MgCu4Tl in F-43m by SG4 (remark: without LO-TO splitting) => highest optical phonon frequency at Γ 300 cm^-1
B1 SrS, +0.8% uniaxial strain along [111] by GGA-PBEsol => E_strain 0.348 meV/atom, σ_uniaxial (tensile > 0) 0.547 GPa
cubic HfRuAl2 in F-43m by PET-MAD-S 1.6 (machine-learned potential) => minimum optical phonon frequency ω_min at the Γ point (imaginary modes negative) 123.9 cm^-1
tetragonal Hf2VIn in P4/mmm by HSE => mean atomic volume 19.8 A^3/atom
tetragonal KRbMg2Bi2 in P4mm by LDA => enthalpy of formation -0.57 eV per atom
tetragonal YScV2O8 in I-4m2 by CAM-B3LYP => theoretical energy gap 7.36 eV
tetragonal CaScP in P4/nmm by r²SCAN+rVV10 => DOS near EF (about ±0.2 eV) 0.669 states/eV per atom
wurtzite InN, +5.4% shear strain between [1-100] and [11-20] by r²SCAN => E_strain 8.058 meV/atom, shear stress component 3.043 GPa
tetragonal CaFe2SiP in I4mm by GGA-PBEsol => DOS near EF (about ±0.4 eV) 0.777 states/eV per atom, highest zone-center phonon frequency of the computed cell 424.2 cm^-1
cubic MgIn3O in Pm-3m by HSE => mean atomic volume 22.5 A^3/atom
cubic Mo3P in Pm-3n by PET-MAD-S 1.6 (machine-learned potential) (remark: without LO-TO splitting) => highest optical phonon frequency at Γ 304 cm^-1
chalcopyrite CdSnP2 in I-42d, +4.5% shear strain between [001] and [100] by HSE => theoretical minimum direct band gap 1.021 eV, E_strain 7.135 meV/atom, shear stress component 1.993 GPa; vs lab value: unstrained CdSnP2 (chalcopyrite, I-42d): band gap 1.17 eV (298 K, direct)
Ga2O3 in R-3, at 9 GPa by LDA => theoretical energy gap 3.17 eV; vs lab value: Ga2O3 (C2/m) at ambient pressure: band gap 4.98 eV
tetragonal GeS2 in I-42d by r²SCAN => lattice constant a 5.679 Å, c-axis length 9.015 Å, calculated density 3.124 g/cm^3, average nearest-neighbour interatomic distance 2.228 Å, average distance d_avg from Ge to the 4 nearest atoms 2.228 Å; vs lab value: a = 5.48, c = 9.143 Å (diffraction); GeS2 (orthorhombic, Fdd2): density 3.01 g/cm³
trigonal RbZnScBr6 in P312 by r²SCAN (remark: without LO-TO splitting) => highest optical phonon frequency at Γ 262 cm^-1
ZrSi2-type HfGe2, -2% uniaxial strain along [001] by MACE-MPA-0 (machine-learned potential) => E_strain 4.129 meV/atom, σ_uniaxial (tensile > 0) -3.758 GPa
Pb5ZnSe6 in C2/m by GGA-PBEsol => minimum optical phonon frequency ω_min at the Γ point (imaginary modes negative) -60.25 cm^-1
tetragonal Sc5Co4Ni in P4/mmm, +2.4% uniaxial strain along [100], other dimensions held by r²SCAN (remark: without LO-TO splitting) => highest optical phonon frequency at Γ 300 cm^-1
Heusler ScNi2Sn in Fm-3m by r²SCAN => room-temperature resistivity 43.6 μΩ-cm
Al3As2Sb in P3m1, +2% biaxial strain in the (0001) plane by GGA-PBEsol => theoretical energy gap 0.57 eV
Be3HgS4 in Cmmm by GGA-PBEsol => DOS near EF (about ±0.2 eV) 0.090 states/eV per atom
trigonal MgAs2O6 in P-31m, -0.8% uniaxial strain along [11-20] by SevenNet-l3i5 (machine-learned potential) => mean atomic volume 10.4 A^3/atom
monoclinic In5P2As3 in Cm, at 3 GPa by PET-OMAD-S (machine-learned potential) (remark: without LO-TO splitting) => highest optical phonon frequency at Γ 335 cm^-1
monoclinic Cd2MnI5Cl in Cm, +3% uniaxial strain along [100] by r²SCAN => total magnetic moment per atom 0.56 μ_B/atom